DFT results

Calculations on YInSe3 (space group R3m) with r2SCAN meta-GGA yield an electronic permittivity by r2SCAN of 6.93.
With r²SCANh, we obtain for titanium dioxide-II a volume of 10.1 Å³/atom. Experimentally, TiO2 (P42/mnm) has a volume of 10.41 Å³/atom (diffraction).
With AMSET without the carriers' screening of phonons (r²SCAN's bands fitted to HSE06's, with spin-orbit coupling), we obtain for Mg3Te2Se (space group Cc, #9) a share of polar phonons in the pure crystal's scattering of electrons at 600 K of 96 %, a ratio of the best axis's peak power factor with electrons at 600 K by AMSET to the worst axis's at that doping of 1.2, a peak power factor with electrons at 600 K by AMSET along the best axis of 6.0 μW/(cm K²), a conductivity with 10¹⁹ electrons per cm³ at 600 K by AMSET of 94 S/cm and a mobility with 10¹⁹ electrons per cm³ at 600 K by AMSET of 59 cm²/(V s).
Calculations on cubic cadmium sulfide (space group F-43m, #216) with perturbation theory (r²SCAN) yield an electronic permittivity, as AMSET was given it of 5.5.
Calculations on PdTl2F6 (space group Fm-3m, #225) with r²SCAN+rVV10 yield a calculated band gap of 1.73 eV.
Calculations on Rh4GeSb3 (space group Pm) with r2SCAN meta-GGA yield a formation energy of -0.53 eV/atom.
Calculations on Bi2SeS2 (space group R-3m, #166) (start: r²SCAN, carriers: electrons) with G₀W₀@r²SCAN, with spin-orbit coupling where it matters, averaged at 300 K, over all directions yield a mean electron mass by G0W0 of 0.20 mₑ.
With r2SCAN meta-GGA, we obtain for Zn4Pt2Y(112) surface (space group I4/mmm, #139) a surface energy of 1.31 J/m2.
With HSE06 hybrid DFT, we obtain for alpha-lithium aluminum hexahydride (temperature: 300) a lattice thermal conductivity in its best direction at 300 K by the Boltzmann equation in HSE06 of 6.20 W/(m K), a mean lattice thermal conductivity with one isotope of each element at 300 K by the Boltzmann equation in HSE06 of 6.16 W/(m K), a share of the heat-carrying phonons' scattering that is by four-phonon collisions at 300 K by the Boltzmann equation in HSE06 of 8.0 %, a free path beyond which half of the heat is carried at 300 K by the Boltzmann equation in HSE06 of 24.2 nm, a lattice thermal conductivity along a at 300 K by the Boltzmann equation in HSE06 of 6.09 W/(m K) and a lattice thermal conductivity along b at 300 K by the Boltzmann equation in HSE06 of 6.09 W/(m K).
Calculations on Au2HgGeTe3Se (space group Cm, #8) with r²SCAN+rVV10 yield a density of 8.04 g/cm³, an energy above competing phases of 99 meV/atom and a cohesive energy of 2.87 eV/atom.
With r²SCAN+U, we obtain for Mn4MgO8 (space group P-1, #2) a bulk modulus of 108 GPa.
Calculations on Ti5HfN5 (space group C2/m, #12) with r2SCAN meta-GGA yield a density of 6.84 g/cm³, an energy above competing phases of 36 meV/atom, a cohesive energy of 6.69 eV/atom and a states at Fermi level of 0.50 per eV per atom.
With r2SCAN meta-GGA, we obtain for Ni2Sc7Te2(001) surface (space group Imm2, #44) a surface energy of 1.00 J/m2.
Calculations on SrLa2O4 (space group Fd-3m) with HSE06 hybrid DFT yield a lattice thermal conductivity in its best direction at 300 K by the Boltzmann equation in HSE06 of 7.82 W/(m K).
Calculations on HgAg2GeTeSe3 (space group P1, #1) with r²SCAN+rVV10 yield a density of 6.67 g/cm³, an energy above competing phases of 20 meV/atom and a cohesive energy of 2.91 eV/atom.
Calculations on LuGaO3 (space group P63cm) with G₀W₀@r²SCAN (with r²SCAN's spin-orbit coupling added) yield a calculated least direct gap by G0W0 with spin-orbit coupling of 5.02 eV and a calculated excess of the least direct gap over the band gap by G0W0 with spin-orbit coupling of 0.00 eV.
With HSE06 hybrid DFT, we obtain for Ga4CdAs4S (space group Cm, #8) a calculated band gap of 1.43 eV.
With r²SCAN+rVV10, we obtain for CuGaSeS (space group I212121) a lattice thermal conductivity along a at 300 K by the Boltzmann equation in r2SCAN of 7.28 W/(m K), a lattice thermal conductivity along b at 300 K by the Boltzmann equation in r2SCAN of 8.03 W/(m K), a lattice thermal conductivity along c at 300 K by the Boltzmann equation in r2SCAN of 7.72 W/(m K), a free path beyond which half of the heat is carried at 300 K by the Boltzmann equation in r2SCAN of 194.2 nm, a mean lattice thermal conductivity with one isotope of each element at 300 K by the Boltzmann equation in r2SCAN of 7.75 W/(m K) and a share of the heat-carrying phonons' scattering that is by four-phonon collisions at 300 K by the Boltzmann equation in r2SCAN of 14.4 %.
Calculations on Al4Mo2Zr(101) surface (space group I4/mmm, #139) with r2SCAN meta-GGA yield a work function of 4.57 eV.
With r²SCAN+rVV10, we obtain for MnCa2As2 (space group Ibam, #72) a free path beyond which half of the heat is carried at 300 K by the Boltzmann equation in r2SCAN of 35.8 nm and a share of the heat-carrying phonons' scattering that is by four-phonon collisions at 300 K by the Boltzmann equation in r2SCAN of 6.9 %.
With r²SCANh, we obtain for Na3Bi2B3O9 (space group P2_1/c, #14) a calculated band gap of 4.62 eV.
Calculations on V2O3 (vanadium sesquioxide) (space group C2/c, #15) with Boltzmann equation in the hybrid HSE06 (remark: without scattering by spins) yield a ratio of the lattice thermal conductivity in HSE06 at 300 K in the best direction to that in the worst of 1.12, a lattice thermal conductivity in HSE06 at 300 K in the worst direction of 20.89 W/(m K) and a mean lattice thermal conductivity at 300 K by the Boltzmann equation in HSE06 of 22.04 W/(m K).
With HSE06 hybrid DFT, we obtain for monoclinic silver(II) oxide a lattice thermal conductivity in its best direction at 300 K by the Boltzmann equation in HSE06 of 12.42 W/(m K) and a rise in the lattice thermal conductivity in HSE06 at 300 K with one isotope of each element of 0.9 %.
Calculations on the (13-1) surface of CaGeN (space group C2/m) with r2SCAN meta-GGA yield a surface energy of 0.51 J/m2.
With r²SCAN+U+rVV10, at 300 K with vibrations, we obtain for Mn3Rb2Br8 (space group R-3m, #166) a volume at 300 K with vibrations by r2SCAN+U of 33.48 Å³ per atom.
With r²SCAN+rVV10, we obtain for CdCa3Te4(211) surface (space group P-43m, #215) a surface energy of 0.48 J/m2.
Calculations on Fe2Be (space group I4/mcm) (u: 0.5, j: 0.1, double counting: fixed, bands: r2scan, kelvin: 600) with r²SCAN+DMFT at 600 K with U = 0.5 eV, J = 0.1 eV and a fixed double counting yield a resistivity's change with a tenth of the assumed scattering rate of 84 %.
With r2SCAN meta-GGA, we obtain for Ga3Pt4La2(101) surface (space group Cmce, #64) a work function of 3.83 eV.
With strained cells' levels (r²SCAN, without spin-orbit coupling), we obtain for AgTl3Te2 (space group P2_1/c, #14) an electrons' deformation potential of 1.4 eV.
Calculations on the (110) surface of AgCuCdSiS4 (space group I-4) with r2SCAN meta-GGA yield a surface energy of 0.57 J/m2.
Calculations on RuCoEr (space group Imma, #74) with r2SCAN meta-GGA (remark: 4f levels left out) yield a calculated band gap of 0.00 eV.
With r²SCAN+rVV10, we obtain for Ag3Na8 (space group R-3m, #166) a bulk modulus of 17 GPa.